Simulation summary

PET-MAD-S 1.6 (machine-learned potential) predicts that Nb3Mo5 (C2/m, monoclinic) (remark: without LO-TO splitting) has a top zone-centre optical mode of 214 1/cm.
PBE predicts that HgZnSTe (R3m, rhombohedral) (at 2 GPa) has a volume change of -3.807 %.
PBEsol gives Cs2Pb2Br3I3 (Cmmm, orthorhombic) a mean atomic volume of 44.9 Å³ per atom.
PBE predicts that Sc2GaAlN4 (R3m, rhombohedral) has a me* of 0.39 mₑ.
PBEsol predicts that CdZnS2 (P-4m2) (+2% uniaxial strain along [110]) has a calculated Eg^dir of 1.546 eV.
r2SCAN predicts that Cr4MnFeB4 (P4/m, tetragonal) (lattice fixed to that of Mo4MnFeB4) has a calculated Eg of 0.00 eV.
LDA predicts that MoReS4 (P-6m2, hexagonal) (remark: doubtful: it includes the strain energy of another functional's geometry) has a ΔHf of -0.76 eV per atom.
vdW-DF-cx gives fluorite-type nickel disilicide a frequency of the lowest Γ-point optical mode (negative values denote imaginary frequencies) of 306.3 1/cm.
PBEsol predicts that cubic SrF2 (Fm-3m) (-2.25% biaxial strain in the (001) plane, other dimensions held) has a static εr of 6.4. Measurements on unstrained SrF2 (fluorite, Fm-3m) find a static permittivity of 6.5 (298 K).
r2SCAN gives Ta2Nb2V3N7 (C2/m, monoclinic) (biaxially strained by +2.4% in the (001) plane) a mean atomic volume of 10.2 Å³ per atom.
PBEsol predicts that GaAlAsP (Pmm2, orthorhombic) has a frequency of the lowest Γ-point optical mode (negative values denote imaginary frequencies) of 94.00 1/cm, a mean electronic dielectric constant ε∞ of 10.39 and a zero-frequency electronic refractive index (directional average) of 3.224.
MACE-MPA-0 (machine-learned potential) gives HfGeO4 (hafnium germanate) (P-42_1m, tetragonal) a mean atomic volume of 11.1 Å³ per atom. As measured, HfGeO4 (I41/a) has a volume of 10.34 Å³/atom (diffraction).
PBE+D3(BJ) predicts that ordered MoS1.5Se0.5 (P3m1, trigonal) (remark: without LO-TO splitting) has a top zone-centre optical mode of 462 1/cm.
EAM (force field) gives PdCo2Ni (P2_1/m, monoclinic) (biaxially strained by +2% in the (100) plane) a mean atomic volume of 12.5 Å³ per atom.
PBEsol gives In4GaP3Sb2 (R3m, rhombohedral) (biaxially strained by +1.5% in the (0001) plane) a mean atomic volume of 28.4 Å³ per atom.
GFN1-xTB (tight binding) predicts that ordered Sn0.125Si0.375Ge0.5 (P-43m, cubic) (biaxially strained by +1% in the (001) plane) has an E_strain of 1.518 meV/atom and a mean in-plane stress σ∥ (positive = tensile) of 1.005 GPa.